Ti2VGe6 (C222)
functional: r2SCAN
atomic volume: 15 Å³ per atom

monoclinic CdSrNa2F6 (P21/c, No. 14)
functional: r2SCAN
atomic volume: 15 Å³ per atom

tetragonal AlFeSc2C (P4/mmm, No. 123)
functional: r2SCAN
atomic volume: 16 Å³ per atom

triclinic SnHg2Br6 (P-1, No. 2)
functional: r2SCAN+rVV10
atomic volume: 32 Å³ per atom

orthorhombic GaBa4O (Pmn21, No. 31)
functional: r2SCAN
atomic volume: 40 Å³ per atom

HfRu5Ga4 (P4/mmm)
functional: r2SCAN
atomic volume: 14 Å³ per atom

tetragonal Au4PtY5 (P4/mmm, No. 123)
functional: r2SCAN
atomic volume: 23 Å³ per atom

triclinic C34H38N4O2 (P-1, No. 2)
functional: r2SCAN+rVV10
atomic volume: 9 Å³ per atom

trigonal TaHfLaO6 (P-31c, No. 163)
functional: r2SCAN
atomic volume: 14 Å³ per atom

orthorhombic AgBa (Pnma, No. 62)
functional: r2SCAN
atomic volume: 36 Å³ per atom
measured: volume 35.86 Å³/atom (diffraction)

orthorhombic GaInCuZr (Pmmm, No. 47)
functional: r2SCAN
atomic volume: 18 Å³ per atom

Ba2ScInO6 (Fm-3m)
functional: r2SCAN
atomic volume: 15 Å³ per atom

orthorhombic GaNi2Lu6 (Immm, No. 71)
functional: r2SCAN
atomic volume: 22 Å³ per atom

Nb5VRu4 (P4/mmm)
functional: r2SCAN
atomic volume: 16 Å³ per atom

W3Ru3Ir2 (Pmmm)
functional: r2SCAN
atomic volume: 14 Å³ per atom

CsCr(CO3)2 (R-3)
functional: r2SCAN+U
atomic volume: 14 Å³ per atom